According to GGA-PBEsol, orthorhombic lutetium chromite ((001)-plane biaxial strain: +3%) (remark: not the ground state) has a distance from lutetium to the furthest atom in its first coordination sphere of 2.694 Å and a lattice strain Δd/d<sub>0</sub> of the (001) planes of -2.811 %.
According to GGA-PBE, SrFe2As2 (I4/mmm) has an electronic DOS in a window of about ±0.2 eV centered on the Fermi energy of 0.567 states/eV per atom.
At the DFT-LDA level, IrAl (R-3m) shows a ρ of 13.30 g/cm^3, an average nearest-neighbor distance of 2.578 Å, a lattice constant a of 2.807 Å, a c lattice constant of 12.03 Å and a ⟨d⟩ from the Al site to its 12 NNs of 2.692 Å. In experiments on IrAl (Pm-3m), the density is 13.709 g/cm³ (X-ray).
According to LDA (VWN), wurtzite gallium monophosphide (P6<sub>3</sub>mc) has a calculated electronic band gap of 1.11 eV. When GaP (P63mc) is measured, the band gap is 2.19 eV (nanostructure, film, 10 K, photoluminescence excitation).
According to GW (G0W0 from PBE), HfO2 (I41/amd) (on the lattice of TiO2) has a calculated E<sub>g</sub> (direct) of 6.551 eV. Experimentally, unstrained HfO2 (monoclinic, P21/c) has a smallest direct gap of 5.61 eV (powder, 300 K, diffuse reflectance).
At the GGA-PBEsol level, ScAlGaN3 (Cm) shows an E<sub>form</sub> of -1.23 eV atom⁻¹.
At the SCAN level, Ga2NAs (P-4m2) shows a V/N of 16.4 A^3/atom.
According to B3LYP, GeHfO<sub>3</sub> (Pm-3m) (in the unit cell of GeTiO<sub>3</sub>) has a calculated electronic band gap of 3.40 eV.
At the SCAN level, MgAl<sub>2</sub>CGe (P3m1) (at 3 GPa) shows an electronic DOS in a window of about ±0.2 eV centered on the Fermi energy of 0.134 states/eV per atom.
At the GGA-PBE level, rock-salt scandium monophosphide (Fm-3m) shows an electronic DOS in a window of about ±0.2 eV centered on the Fermi energy of 0.129 states/eV per atom, a ħω_p (directional average) of 3.190 eV and a product of resistivity and electron mean free path, averaged over directions of 36.16 10⁻¹⁶ Ω m².
According to DFT-LDA, a 2D form of Bi<sub>2</sub>S<sub>3</sub> (bismuth sulphide) (uniaxially strained by +1.5% along a shortest lattice vector) has a calculated electronic band gap of 0.90 eV.
According to GGA-PBE, scheelite-type sodium lanthanum double tungstate (I-4) (+3% uniaxial deformation along [001]) has a V/N of 14.6 A^3/atom.
According to GGA-PBE, HfZr<sub>3</sub>O<sub>8</sub> (P-4m2) has a V/N of 14.5 A^3/atom.
According to GGA-PBEsol, LiAgF<sub>4</sub> (P2<sub>1</sub>/c) (+4.5% strain along [100], no Poisson relaxation) has an E(ε) − E(0) of 5.394 meV per atom and a uniaxial stress (tension positive) of 2.654 GPa.
According to GGA-PBEsol, AlN (aluminium nitride) has a lattice constant a of 3.121 Å, a c lattice constant of 4.996 Å, a ρ of 3.231 g/cm^3 and an average nearest-neighbor distance of 1.896 Å. Experiment gives it a = 3.111, c = 4.978 Å (wurtzite, 298 K) and a density of 3.26 g/cm³ (point group 6mm).
At the DFT-LDA level, L12 TaIr3 (Pm-3m) (+2.25% biaxial strain in the (001) plane) shows an electronic DOS in a window of about ±0.2 eV centered on the Fermi energy of 0.409 states/eV per atom and a mean Fermi velocity ⟨v<sub>F</sub>⟩ of 5.761 10⁵ m/s.
According to SevenNet-l3i5 (machine-learned potential), full-Heusler MnRu<sub>2</sub>Si (remark: not the ground state) has a frequency of the lowest Γ-point optical mode (negative values denote imaginary frequencies) of 158.1 1/cm.
At the GGA-PBEsol level, HfTiO<sub>4</sub> (hafnium titanate) (I4<sub>1</sub>/amd) shows a frequency of the lowest Γ-point optical mode (negative values denote imaginary frequencies) of 106.3 1/cm, an average high-frequency dielectric constant of 5.019, an orientationally averaged refractive index in the long-wavelength limit of 2.240 and a signed birefringence (n<sub>ε</sub> − n<sub>ω</sub>) of 0.205. Experimentally, HfTiO4 (orthorhombic, Pbcn) has a refractive index of 2.2 (film, at 550 nm, annealed, XPS Hf:Ti 0.38:0.62).
According to DFT-LDA, CdZnSn2O6 (R3) (-2.4% biaxial strain in the (0001) plane, other dimensions held) has a hole effective mass (harmonic mean over directions) of 2.259 mₑ.
According to GGA-PBEsol, Pb<sub>2</sub>HfTiO<sub>6</sub> (P4mm) ((110)-plane biaxial strain: -0.8%) (remark: doubtful) has an electron effective mass of 0.92 mₑ.
According to PBE+D3(BJ), FeSe2 (P-3m1) (remark: not the ground state) has a V/N of 17.8 A^3/atom. Measurements on FeSe2 (Pnnm) find a volume of 16.51 Å³/atom (148 K, diffraction).
According to HSE06@PBE, HfZrO<sub>4</sub> (hafnium zirconate) (P-4m2) (+1.6% equibiaxial strain in (001), other strain components zero) has a calculated electronic band gap of 6.00 eV.
At the GGA-PBEsol level, Pb<sub>2</sub>NiWO<sub>6</sub> (lead nickel tungstate) (Fm-3m) (+2% uniaxial deformation along [001]) (remark: doubtful) shows a hole effective mass (harmonic mean over directions) of 0.708 mₑ.
According to LDA (VWN), CaMgMn<sub>2</sub>Bi<sub>4</sub> (Pmm2) (at 6 GPa) has a net magnetization of 0.00 μ_B/atom.
At the HSE06@PBE level, a sheet of SnBiInTe4 shows a calculated E<sub>g</sub> (direct) of 1.014 eV.
At the GGA-PBEsol level, W<sub>3</sub>MoO<sub>12</sub> (P4) shows a lattice constant a of 5.239 Å, a c lattice constant of 7.882 Å, a ρ of 6.443 g/cm^3, an average nearest-neighbor distance of 1.827 Å, a minimum distance from W to its nearest neighbors of 1.753 Å and a distance from tungsten to the furthest atom in its first coordination sphere of 1.904 Å.
At the GGA-PBEsol level, Sc<sub>3</sub>In<sub>2</sub>N<sub>5</sub> (R-3m) ((0001)-plane biaxial strain: +3%) shows an electron effective mass of 0.66 mₑ.
At the GGA-PBE level, In<sub>2</sub>GaPAs<sub>2</sub> (Imm2) shows a frequency of the lowest Γ-point optical mode (negative values denote imaginary frequencies) of 52.46 1/cm.
At the SevenNet-l3i5 (machine-learned potential) level, SrZrCu4Si4 (P4mm) shows a frequency of the lowest Γ-point optical mode (negative values denote imaginary frequencies) of -62.86 1/cm.
At the r2SCAN meta-GGA level, ZnV<sub>2</sub>O<sub>6</sub> (zinc metavanadate) (C2) (remark: doubtful: this method may have relaxed the cell to another structure than the given one) shows a calculated E<sub>g</sub> (direct) of 2.843 eV. Experiment gives ZnV2O6 (C2/m) a smallest direct gap of 2.6 eV (powder, diffuse reflectance).
At the MACE-MPA-0+D3(BJ) (machine-learned potential) level, YSc<sub>4</sub>N<sub>5</sub> (R-3m) (+1% strain along [0001], no Poisson relaxation) shows an E(ε) − E(0) of 1.561 meV per atom and a uniaxial stress (tension positive) of 4.182 GPa.
At the WC level, body-centered cubic elemental lithium shows an electronic DOS in a window of about ±0.4 eV centered on the Fermi energy of 0.470 states/eV per atom.